Simulation summary

Task: estimate the HSE06@PBE result for BaCdPF [P4/nmm].
Answer: theoretical lowest direct band-gap energy E<sub>dir</sub> 1.857 eV

Task: estimate the PBE+D3 result for a two-dimensional structure of Li<sub>3</sub>AlGa<sub>2</sub>S<sub>6</sub> [No. 5] (1 layer thick).
Answer: theoretical lowest direct band-gap energy E<sub>dir</sub> 2.765 eV

Q: What does PBE0@PBE give for GaAlO<sub>3</sub> [No. 160]?
A: The theoretical lowest direct band-gap energy E<sub>dir</sub> is 4.340 eV.
Experiment gives GaAlO3 (alloy, R-3c) a band gap of 6.45 eV (film, XPS energy-loss onset).

Task: estimate the WC result for the (001) surface of rock-salt calcium telluride (9.4 Å thick film).
Answer: theoretical lowest direct band-gap energy E<sub>dir</sub> 1.890 eV

Task: estimate the LDA result for the (11-20) surface of B<sub>3</sub>PAsSb [No. 156] (6.8 Å thick film).
Answer: theoretical lowest direct band-gap energy E<sub>dir</sub> 0.435 eV

Q: What does PBEsol give for the (100) surface of Ga5P2As3 [Imm2] (7.9 Å film)?
A: The theoretical lowest direct band-gap energy E<sub>dir</sub> is 0.993 eV.
In experiments on bulk GaAs0.6P0.4 (alloy, F-43m), the band gap is 1.91 eV (300 K).

Q: What does PBE give for the (100) surface of GeSc<sub>2</sub>SeTe<sub>3</sub> [No. 44] (8.6 Å thick film)?
A: The theoretical lowest direct band-gap energy E<sub>dir</sub> is 0.547 eV.

Task: estimate the HSE06@PBE result for the (110) surface of chalcopyrite AgGaSe2 [I-42d] (4.3 Å film).
Answer: theoretical lowest direct band-gap energy E<sub>dir</sub> 3.298 eV
When bulk AgGaSe2 (I-42d) is measured, the band gap is 1.83 eV (direct).

Q: What does HSE06@PBE give for the (101) surface of Na<sub>4</sub>SSe [No. 123] (7.7 Å thick film)?
A: The theoretical lowest direct band-gap energy E<sub>dir</sub> is 3.086 eV.

Task: estimate the HSE06@PBE result for the (010) surface of B4N3P [Cm] (5.4 Å film).
Answer: theoretical lowest direct band-gap energy E<sub>dir</sub> 3.830 eV

Q: What does HSE06@PBE give for beta-Ga2O3 [C2/m]?
A: The theoretical lowest direct band-gap energy E<sub>dir</sub> is 3.696 eV.
As measured, Ga2O3 (C2/m) has a smallest direct gap of 4.9 eV (β, ARPES).

Task: estimate the PBEsol result for the (11-20) surface of ScZnAlO<sub>4</sub> [No. 160] (4.8 Å thick film).
Answer: theoretical lowest direct band-gap energy E<sub>dir</sub> 2.914 eV

Task: estimate the PBE result for the (10-10) surface of hexagonal diamond silicon [No. 194] (H-terminated 6.6 Å slab).
Answer: theoretical lowest direct band-gap energy E<sub>dir</sub> 1.145 eV
When bulk Si (phase not stated) is measured, the smallest direct gap is 3.4 eV (4 K).

Task: estimate the GLLB-SC result for the (100) surface of Ge<sub>2</sub>Si [No. 12] (H-terminated 11.9 Å slab).
Answer: theoretical lowest direct band-gap energy E<sub>dir</sub> 1.541 eV

Task: estimate the PBEsol result for the (110) surface of cubic strontium fluoride [No. 225] (10.2 Å thick film).
Answer: theoretical lowest direct band-gap energy E<sub>dir</sub> 5.547 eV

Task: estimate the PBE0@PBE result for the (11-20) surface of Mg<sub>2</sub>Zn<sub>2</sub>S<sub>3</sub>Se [No. 156] (5.9 Å thick film).
Answer: theoretical lowest direct band-gap energy E<sub>dir</sub> 4.480 eV